C₃₄H₂₄S₂ in #15 was studied in r2SCAN+D3(BJ), where its volume per atom equals 9.7 A^3/atom. In experiments on it, the volume is 10.10 Å³/atom (93 K, diffraction).
Sc₂Sb in #129 was studied in PET-MAD-S 1.6 (machine-learned potential), where its volume per atom equals 23.3 A^3/atom. Experiment gives it a volume of 23.09 Å³/atom (293 K, diffraction).
Within r2SCAN, Ti2PSb in P63/mmc (-1% uniaxial strain along [11-20]) is found to have a volume per atom of 18.0 A^3/atom.
Within r2SCAN+D3(BJ), PtSnHfTe₆ in #156 is found to have a volume per atom of 29.4 A^3/atom.
Hf6CN5 in C2/m (-1.6% uniaxial strain along [010]) was studied in PBEsol, where its volume per atom equals 11.4 A^3/atom.
Cu₂CaO₂ in #141 was studied in r2SCAN, where its volume per atom equals 13.1 A^3/atom.
Within HSE06, cubic perovskite VPbO₃ is found to have a volume per atom of 11.5 A^3/atom. As measured, VPbO3 (P4mm) has a volume of 13.45 Å³/atom (90 K, diffraction).
Within PBEsol, In₅NSb₄ in #65 is found to have a volume per atom of 24.8 A^3/atom.
Al₄Pd₅Y in #123 (-0.75% strain applied along the [100] axis) was studied in HISS, where its volume per atom equals 15.4 A^3/atom.
BeCdHg4Zn2Te8 in Cm was studied in r2SCAN, where its volume per atom equals 32.0 A^3/atom.
Within LDA, N in #194 ((0001) in-plane biaxial strain of +2%) is found to have a volume per atom of 18.0 A^3/atom.
Within r2SCAN, Sn₂Pb₂AsSb₃ in #12 is found to have a volume per atom of 28.9 A^3/atom.
Within BEEF-vdW, Ga₂Cd in #139 is found to have a volume per atom of 21.4 A^3/atom.
Within PET-OMat-S (machine-learned potential), InGa2Sb3N6 in Amm2 is found to have a volume per atom of 16.0 A^3/atom.
Zn₂Hg₄S₃Te₃ in #156 (P = 4.5 GPa) was studied in PET-MAD-S 1.6 (machine-learned potential), where its volume per atom equals 26.2 A^3/atom.
Within rev-vdW-DF2, ZrOTe in #186 is found to have a volume per atom of 19.7 A^3/atom.